Simulation summary

## La2ScAlO6 (No. 12), on the lattice of La2LuAlO6
r²SCAN+rVV10 results
electron effective mass: 0.99 m_0

## ordered MnS0.5Te0.5 (No. 156), on the lattice of Cd2STe
GGA-PBE results
total magnetic moment per atom: 2.50 μB/atom

## BiTeBr (No. 62)
r²SCAN+D3(BJ) results
electron effective mass: 0.27 m_0
experiment: BiTeBr (P3m1): electron mass = 0.16 m_e (in the basal plane, Shubnikov-de Haas oscillations)

## LaFe4Sb12 (Im-3), +2.25% biaxial strain in the (111) plane
GGA-PBEsol results
total magnetic moment per atom: 0.05 μB/atom

## ordered In0.5Ga0.25Al0.25P (No. 160), -2.4% uniaxial strain along [11-20]
GGA-PBE results
electron effective mass: 0.10 m_0

## Re2MnO6 (P42/mnm)
PBE+U results
total magnetic moment per atom: 0.48 μB/atom

## Al2CS (No. 160), -1.2% biaxial strain in the (0001) plane
MACE-MPA-0 (machine-learned potential) results
energy difference ΔE with respect to the unstrained lattice: 4.338 meV/atom
mean in-plane stress (negative in compression): -3.796 GPa

## In4Al2N3As3 (No. 8)
SevenNet-l3i5 (machine-learned potential) results
frequency of the lowest Γ-point optical mode (negative values denote imaginary frequencies): 51.50 cm^-1

## SrAg2Sn2 (I4/mmm)
GGA-PBEsol results
volume per atom: 24.9 Å³/atom
experiment: volume = 25.58 Å³/atom (diffraction)

## HfTaFe4 (No. 186)
PET-OMat-S (machine-learned potential) results
volume per atom: 13.5 Å³/atom

## W2Sn2SSe7 (P3m1)
rev-vdW-DF2 results
N(E) within ~0.4 eV of EF: 0.262 states/eV per atom

## ordered Cd0.5Mg0.5S0.5Te0.5 (No. 160), +1% biaxial strain in the (10-10) plane
GGA-PBE results
remark: doubtful
static dielectric constant: 9.9